First-principles data

Hf5MoC4 (space group P-3m1, no. 164), 8 GPa; DFT (PBE); density of states within about 0.2 eV of the Fermi energy 0.371 states/eV per atom
Hf2Ta3C5 (space group R-3m), -0.5% uniaxial strain along [1-100]; RPBE; mean atomic volume 11.8 Å³ per atom
Mo3VS7Se (space group Cm, no. 8), 6 GPa; PBE+D3(BJ); mean atomic volume 15.9 Å³ per atom
RbO3Br (space group R3m, no. 160); DFT (PBEsol); electron band mass 0.73 m_0
Ga2Al2GeO8 (space group Cm); DFT (PBEsol); ΔE_f -2.37 eV per atom
2H-CuGaO2 (space group P63/mmc), +1% biaxial strain in the (0001) plane; HSEsol; calculated minimum direct band gap 3.704 eV; vs expt.: unstrained CuGaO2 (Pna21): band gap = 1.47 eV (powder, diffuse reflectance absorption edge)
MnCoBi (space group Pnma, no. 62); r2SCAN+rVV10 (remark: doubtful: it includes the strain energy of another functional's geometry); ΔE_f 0.23 eV per atom
fergusonite yttrium niobate (space group C2/c, no. 15), [100] axis strained uniaxially by -0.8%; DFT (PBEsol); mean atomic volume 12.1 Å³ per atom; vs expt.: unstrained YNbO4 (C2/c): volume = 12.36 Å³/atom (diffraction)
Sc2YN3 (space group I4/mmm, no. 139), in the Sc2InN3 lattice; SevenNet-l3i5 (machine-learned potential); elastic stiffness c44 125.9 GPa; ν (Hill average) 0.239; polycrystalline P-wave velocity 8.991 km/s; shear sound speed (polycrystalline) 5.262 km/s; Debye temperature Θ_D from the average sound velocity 758.1 K
Bi (space group P4/nmm), at 0.5 GPa; DFT (PBEsol); calculated energy gap 0.00 eV; vs expt.: Bi (phase not stated): band gap = 0.8 eV (monolayer, planar honeycomb bonded to SiC(0001), topologically nontrivial gap)
GaB3N2As2 (space group Pmm2, no. 25); HSE06@PBE; calculated minimum direct band gap 1.077 eV
B4SbAs3 (space group P-43m, no. 215); HSE06 hybrid DFT; calculated minimum direct band gap 1.824 eV
Na3BiO4 (space group Cmmm, no. 65), (001) biaxial strain, ε = -0.8%; PET-OMat-S (machine-learned potential) (remark: without LO-TO splitting); highest optical phonon frequency at Γ 534 cm^-1
Hf2Zr3N5 (space group C2/m, no. 12), +1.5% shear, axes [001] and [010]; DFT (PBEsol); density of states within about 0.2 eV of the Fermi energy 0.320 states/eV per atom; E_strain 1.675 meV atom⁻¹; σ_shear 3.075 GPa
zinc tin nitride (ZnSnN2) (space group P3m1, no. 156); DFT-LDA; mean atomic volume 13.2 Å³ per atom
InGaPSb (space group P3m1, no. 156); DFT (PBEsol); density of states within about 0.2 eV of the Fermi energy 0.163 states/eV per atom; ⟨v_F⟩ 3.367 10⁵ m/s
IrPd7Ge2Si6 (space group Pm, no. 6); DFT (PBE); density of states within about 0.4 eV of the Fermi energy 0.270 states/eV per atom
antimony(III) telluride (Sb2Te3) (space group R-3m, no. 166), 2 GPa; PBE+D3(BJ); change in cell volume -4.107 %
CoNi2Si6 (space group I4/mmm, no. 139), (110) biaxial strain, ε = -1%; DFT (PBE); density of states within about 0.2 eV of the Fermi energy 0.163 states/eV per atom; E_strain 1.681 meV atom⁻¹; average in-plane stress (tensile positive) -2.101 GPa
Ta3W2Ru5 (space group P2/m, no. 10), 4 GPa; PET-OMat-S (machine-learned potential); mean atomic volume 15.4 Å³ per atom
Rb2Sn2O5 (space group P4/mmm); DFT (PBE); ΔE_f -1.45 eV per atom
SnPbGe2 (space group Pmm2), -2.4% biaxial strain in the (100) plane; DFT (PBEsol) (remark: without LO-TO splitting); highest optical phonon frequency at Γ 222 cm^-1
In2Ga2Se3Te (space group P3m1, no. 156), (0001) biaxial strain, ε = -0.8%; PBE+D3(BJ); calculated energy gap 0.38 eV
HfSn3O8 (space group P-42m, no. 111); DFT-LDA; calculated energy gap 1.80 eV